Q: What does PBEsol give for Co2 Mn1 Ni4 Ru1 in P-4m2, tetragonal?
A: The volume is 11.0 Å³ per atom.

Q: What does PET-OMAD-S (machine-learned potential) give for Rb2SbNbO6 in Fm-3m?
A: The longitudinal speed of sound in a polycrystal is 7.181 km/s, the transverse speed of sound in a polycrystal is 4.268 km/s and the elastic Debye temperature is 597.3 K.

Task: estimate the PET-OMat-S (machine-learned potential) result for Hg5 Mg3 Se2 Te6 in R3m, rhombohedral.
Answer: shear modulus (Hill average) 13.16 GPa, Young's modulus (Hill average) 35.09 GPa, Poisson's ratio (Hill average) 0.333, longitudinal speed of sound in a polycrystal 2.945 km/s, transverse speed of sound in a polycrystal 1.474 km/s and elastic Debye temperature 151.6 K

Task: estimate the PBE result for Li1 S2 Sb1 in R-3m, rhombohedral.
Answer: elastic constant C33 67.03 GPa, elastic constant C44 22.48 GPa, Poisson's ratio (Hill average) 0.239, longitudinal speed of sound in a polycrystal 4.615 km/s, transverse speed of sound in a polycrystal 2.701 km/s and elastic Debye temperature 324.0 K

Q: What does rev-vdW-DF2 give for Nb1 S8 W3 in P-6m2, hexagonal?
A: The calculated band gap is 0.00 eV.

Task: estimate the LDA result for Mo1 N2 W1 in Pmm2, orthorhombic (biaxially strained by +1% in the (010) plane, cell otherwise fixed).
Answer: mean distance to the nearest neighbour 2.160 Å, shortest distance from N to its first shell of neighbours 2.147 Å and longest distance from N to its first shell of neighbours 2.210 Å

Task: estimate the PBEsol result for Hg1 S4 Zn3 in Cm, monoclinic.
Answer: lattice constant a 14.39 Å, lattice constant b 3.857 Å, lattice constant c 6.718 Å, density 5.274 g/cm³, mean distance to the nearest neighbour 2.346 Å and β of the conventional cell 117.5 °

Task: estimate the r²SCAN result for Ge1 O8 Ti3 in P312, trigonal.
Answer: calculated smallest direct gap 4.034 eV

Q: What does vdW-DF2 give for Al1 Li2 Tl1 in Fm-3m, cubic (remark: without LO-TO splitting)?
A: The highest zone-center phonon frequency is 265 cm⁻¹.

Q: What does PBEsol give for CaCl2-type CaBr2 in Pnnm (+1% uniaxial strain along [010]) (remark: without LO-TO splitting)?
A: The highest zone-center phonon frequency is 210 cm⁻¹.

Experiment gives Fe1 Ni3 (Pm-3m) a volume of 11.14 Å³/atom (diffraction).
Task: estimate the EAM (force field) result for Fe1 Ni3 in Pmmm, orthorhombic.
Answer: volume 11.1 Å³ per atom

Q: What does r²SCAN give for Ge1 Si1 W1 in Cm, monoclinic?
A: The volume is 14.2 Å³ per atom.

Q: What does LDA give for TaNbN2 in P-6m2 (+2% biaxial strain in the (0001) plane)?
A: The density of states within about 0.2 eV of the Fermi level is 0.217 states/eV per atom and the mean Fermi velocity is 4.629 10⁵ m/s.

Q: What does PBE+rVV10L give for H4 Mg1 Sr1 in P4/mmm, tetragonal?
A: The density of states within about 0.2 eV of the Fermi level is 0.055 states/eV per atom.

Experimentally, SnO2 (P42/mnm) has an electron mass of 0.3 m_e (density-of-states).
Task: estimate the GLLB-SC result for SnO2 in C2/c.
Answer: mean electron effective mass 0.35 electron masses

Task: estimate the PW91 result for Ge1 O4 Si1 in P21/c, monoclinic (under uniaxial strain of +1% in the [010] direction, other dimensions fixed) (remark: doubtful: the differences between the cells may be largely numerical noise or rounding).
Answer: hole mass (harmonic mean over directions) 1.313 m_e